Formula & Symmetry & System & Method & Average volume per atom [Å³ per atom] & experiment \\
\hline
hexagonal diamond elemental tin & - & started as P63/mmc & TPSS & 36.1 & Sn (I41/amd): volume 27.06 Å³/atom (298 K, diffraction) \\
tetragonal rubidium lanthanum hafnium oxide (RbLaHf2O6) & P4/mmm, no. 123 & - & WC & 13.8 & - \\
θ-tantalum(III) nitride & P-6m2, no. 187 & +2.4% uniaxial strain along [0001] & DFT-PBEsol & 10.8 & unstrained TaN (P-6m2): volume 10.78 Å³/atom (diffraction) \\
hexagonal zinc monoxide & P6422, no. 181 & - & PET-MAD-S 1.6 (machine-learned potential) & 10.6 & ZnO (P63mc): volume 11.90 Å³/atom (293 K, diffraction) \\